Q: What does DFT-LDA give for full-Heusler Ru$_2$VGe?
A: The lattice parameter a is 5.909 Å.

Task: estimate the DFT (PBE) result for YAuGe [P6$_3$mc].
Answer: V/N 21.2 Å³/atom
Measurements on it find a volume of 20.52 Å³/atom (diffraction).

Q: What does HSE06 hybrid DFT give for tolbachite (cupric chloride) [C2/m]?
A: The calculated band gap E$_g$ is 3.02 eV.

Task: estimate the r2SCAN-L result for osmium sesquisilicide (Os$_2$Si$_3$) [Pbcn].
Answer: V/N 14.2 Å³/atom
When Os2Si3 (Pbcn) is measured, the volume is 13.74 Å³/atom (diffraction).

Q: What does PBE0 give for CeB6 [Pm-3m]?
A: The total magnetic moment per atom is 0.14 μB per atom.

Q: What does HSE06, corrected for spin-orbit coupling give for calcium metatantalate (CaTa$_2$O$_6$) [Pnma]?
A: The calculated smallest direct gap is 5.09 eV.

Task: estimate the revPBE result for cobalt(II) orthosilicate (Co$_2$SiO$_4$) [Pnma].
Answer: formation enthalpy -1.39 eV per atom
In the lab, it shows a formation enthalpy of -353 kcal/mol (single crystal, 298 K).

Q: What does HSE06 hybrid DFT give for Ca4GdO(BO3)3 [Cm] (on the r2SCAN+D3 structure) (remark: on the structure from r²SCAN+D3, of the electrons alone, at long wavelengths)?
A: The index of refraction is 1.71 and the birefringence is 0.0362.
Experimentally, it has a size of the birefringence of 0.033 (single crystal, at 1064 nm).